First-principles data

SrLaAu2P2 (space group P-3m1, no. 164), uniaxial strain ε = -1.2% along [11-20]
functional: r2SCAN-L
DOS within ~0.2 eV of E_F: 0.362 states/eV per atom

SrAg2Te2 (space group P-3m1)
functional: mBEEF
hole effective mass (harmonic mean over directions): 0.256 m₀

Zr4InB2Se (space group P-6m2, no. 187)
functional: r2SCAN+rVV10
remark: doubtful: it includes the strain energy of another functional's geometry
enthalpy of formation: -0.90 eV/atom

ordered ZrSi0.5Ge0.5 (space group Pmn21, no. 31)
functional: AM05
remark: doubtful: it includes the strain energy of another functional's geometry
enthalpy of formation: -0.96 eV/atom

BaSr2Cd (space group I4/mmm, no. 139), at the lattice parameters of BaSr2Zn
functional: hybrid DFT (HSE06)
remark: without LO-TO splitting
ω_max(Γ): 108 1/cm

MnCdTe2 (space group P-4m2, no. 115)
functional: DFT-PBEsol
magnetization M: 1.25 μB per atom

MgPb2SnSe4 (space group C2/m, no. 12)
functional: hybrid DFT (HSE06)
calculated E_g^dir: 0.966 eV

Ba4SbTe2Br (space group I4/mmm, no. 139)
functional: MS1
hole effective mass (harmonic mean over directions): 0.450 m₀

ScAgPtZn (space group F-43m)
functional: hybrid DFT (HSE06)
remark: without LO-TO splitting
ω_max(Γ): 235 1/cm

Sc2Zn (space group Cmcm, no. 63)
functional: r2SCAN+SOC
enthalpy of formation: -0.28 eV/atom

tetra-auricupride (AuCu)
functional: rMS-RPBEl
DOS within ~0.2 eV of E_F: 0.279 states/eV per atom
⟨v_F⟩: 9.568 10⁵ m/s

Cs2Hg3Pb2S8 (space group P-1, no. 2)
functional: LDA (VWN)
hole effective mass (harmonic mean over directions): 1.358 m₀

CuCdGaS3 (space group Cm), +3% biaxial strain in the (001) plane
functional: PET-OMAD-S (machine-learned potential)
cell volume per atom: 20.7 Å³ per atom

Ba2AuP (space group Fm-3m, no. 225), ε_biax = +0.75% in the (111) plane
functional: PBEsol+D3
total energy per atom referenced to zero strain: 0.823 meV per atom
mean in-plane stress σ_∥ (positive = tensile): 0.617 GPa

Ag2HgGeSe4 (space group I-4, no. 82)
functional: MS1
enthalpy of formation: -0.19 eV/atom

PbZnSSe (space group P3m1, no. 156)
functional: mBJ
calculated E_g^dir: 2.241 eV

Sc2MgSe4 (space group R3m, no. 160)
functional: SevenNet-l3i5 (machine-learned potential)
cell volume per atom: 26.7 Å³ per atom

In3GaNAs3 (space group R3m, no. 160)
functional: DFT (r2SCAN)
lowest optical phonon frequency at Γ (imaginary shown as negative): -81.33 1/cm

ordered NbS0.75Se0.5Te0.75 (space group P3m1, no. 156)
functional: r2SCAN+rVV10
enthalpy of formation: -0.89 eV/atom

Sc3VO4Br4 (space group Fmm2)
functional: vdW-DF2
largest on-site spin moment: 1.808 μB

BaFeCoP2 (space group I-4m2, no. 119)
functional: MACE-MPA-0 (machine-learned potential)
lowest optical phonon frequency at Γ (imaginary shown as negative): 106.3 1/cm

HfMoGe2 (space group R-3m, no. 166)
functional: TPSS
enthalpy of formation: -0.09 eV/atom

GaTaO4 (space group Cmmm, no. 65), uniaxial strain ε = +3% along [100]
functional: DFT-PBEsol
remark: without LO-TO splitting
ω_max(Γ): 775 1/cm

MnFe3Ni2Ge2 (space group Fmmm)
functional: DFT (LDA)
DOS within ~0.2 eV of E_F: 0.610 states/eV per atom
electron spin polarization in an energy window around E_F: -29.54 %
largest on-site spin moment: 2.477 μB

CuPd (space group P-6m2)
functional: DFT-PBEsol
cell volume per atom: 13.1 Å³ per atom
expt.: CuPd (Pm-3m): volume = 13.34 Å³/atom (diffraction)

Fe3CoSn8 (space group P422, no. 89)
functional: DFT-PBEsol
remark: not the ground state; doubtful: the cell isn't fully relaxed
DOS within ~0.4 eV of E_F: 0.721 states/eV per atom
electron spin polarization in an energy window around E_F: -34.21 %
ω_max(Γ) of the simulation cell: 231.6 1/cm
largest on-site spin moment: 1.644 μB
excess enthalpy over a mechanical mixture of I4/mcm FeSn2 and I4/mcm CoSn2: 15.50 meV per atom

Ge3Si6C (space group Cm, no. 8), uniaxial strain ∥ [001]: +3%, transverse dimensions constant
functional: r2SCAN+rVV10
total energy per atom referenced to zero strain: 11.35 meV per atom
uniaxial stress σ (positive in tension): 6.342 GPa

LaYRu2Ge2Si4 (space group Amm2, no. 38)
functional: r2SCAN+SOC
DOS within ~0.4 eV of E_F: 0.352 states/eV per atom
excess enthalpy over a mechanical mixture of I4mm LaRuGeSi2 and I4mm YRuGeSi2: 3.540 meV per atom

Sr4SnS5 (space group I4/mmm, no. 139)
functional: PET-OMAD-S (machine-learned potential)
remark: without LO-TO splitting
ω_max(Γ): 266 1/cm

Ge3SeTe2 (space group C2/c, no. 15)
functional: MS1
remark: doubtful: it includes the strain energy of another functional's geometry
enthalpy of formation: -0.07 eV/atom

Ga3PN2 (space group Cmc21, no. 36), at the lattice parameters of Ga3AsN2
functional: TASK
calculated energy gap: 2.70 eV

TiSiC2 (space group Pmn21, no. 31)
functional: BEEF-vdW
cell volume per atom: 11.8 Å³ per atom